When YMnSi2 (No. 63) is calculated with DFT-r2SCAN, the volume per atom is 16.8 Å³ per atom. We ran r2SCAN+U on kamchatkite KCu3O(SO4)2Cl (No. 62) and found that its volume per atom is 13.8 Å³ per atom. In the lab, KCu3O(SO4)2Cl (Pna21) shows a volume of 13.70 Å³/atom (diffraction). We ran r2SCAN+rVV10 on C8H4Br6 (P21/c) and found that its volume per atom is 16.6 Å³ per atom. Measurements on it find a volume of 16.89 Å³/atom (100 K, diffraction). We ran DFT-r2SCAN on MgSn2O2(PO4)2 (No. 43) and found that its volume per atom is 12.3 Å³ per atom. When LiNpBr6 (R-3) is calculated with r2SCAN+U, the volume per atom is 31.6 Å³ per atom. When EuNi2P4 (No. 70) is calculated with DFT-r2SCAN, the volume per atom is 16.3 Å³ per atom. We ran DFT-r2SCAN on Pd2CuGa (No. 225) and found that its volume per atom is 13.7 Å³ per atom. When Re2NS2Cl11 (No. 15) is calculated with r2SCAN+rVV10, the volume per atom is 25.3 Å³ per atom. When InGaSe3 (No. 11) is calculated with r2SCAN+rVV10, the volume per atom is 26.4 Å³ per atom. When Y9InSi3S21 (No. 146) is calculated with DFT-r2SCAN, the volume per atom is 21.2 Å³ per atom. We ran DFT-r2SCAN on LaCmO2Cl2 (No. 99) and found that its volume per atom is 18.9 Å³ per atom. When SrAg2Te2 (No. 62) is calculated with r2SCAN+rVV10, the volume per atom is 28.3 Å³ per atom. We ran DFT-r2SCAN on MgGaSn4 (No. 14) and found that its volume per atom is 25.3 Å³ per atom. We ran r2SCAN+rVV10 on C10H12CoN2O8S2 (No. 15) and found that its volume per atom is 10.1 Å³ per atom. We ran r2SCAN+rVV10 on C10H6CdN12 (No. 141) and found that its volume per atom is 11.7 Å³ per atom. When Cs2KEuF6 (No. 2) is calculated with DFT-r2SCAN, the volume per atom is 21.5 Å³ per atom. When Sc7Pd2Se2 (No. 44) is calculated with DFT-r2SCAN, the volume per atom is 20.7 Å³ per atom. When KPbRhO4 (No. 74) is calculated with DFT-r2SCAN, the volume per atom is 15.0 Å³ per atom. When SrHfTiIr2 (No. 119) is calculated with DFT-r2SCAN, the volume per atom is 21.5 Å³ per atom. We ran DFT-r2SCAN on RhPSe (No. 14) and found that its volume per atom is 17.0 Å³ per atom. We ran DFT-r2SCAN on La3Cu4In2 (No. 12) and found that its volume per atom is 22.9 Å³ per atom. We ran DFT-r2SCAN on Zr2Ru (No. 139) and found that its volume per atom is 19.1 Å³ per atom. When CaNi3CuB (P6/mmm) is calculated with DFT-r2SCAN, the volume per atom is 12.5 Å³ per atom. We ran DFT-r2SCAN on VW4Mo3 (No. 71) and found that its volume per atom is 15.5 Å³ per atom.